First-principles data

According to DFT (PBEsol), Co6SiGe2 (space group No. 189) has a theoretical density of 8.833 g/cc, a nearest-neighbor distance averaged over all atoms of 2.353 Å, a lattice parameter along the a axis of 6.579 Å, a lattice parameter c of 2.643 Å and an average first-shell bond length around the Co site of 2.497 Å.
According to SG4, TiTaWMo (space group No. 35) has an E_f of -0.05 eV atom⁻¹.
According to r2SCAN meta-GGA, rock salt gallium nitride (space group No. 225) (+2% uniaxial deformation along [001]) has a cell volume per atom of 9.5 Å³ per atom. Experimentally, unstrained GaN (P63mc) has a volume of 11.52 Å³/atom (diffraction).
According to PET-OMat-S (machine-learned potential), Cd3HgS4 (space group No. 65) has a lowest zone-center optical phonon frequency (negative if imaginary) of -119.0 1/cm.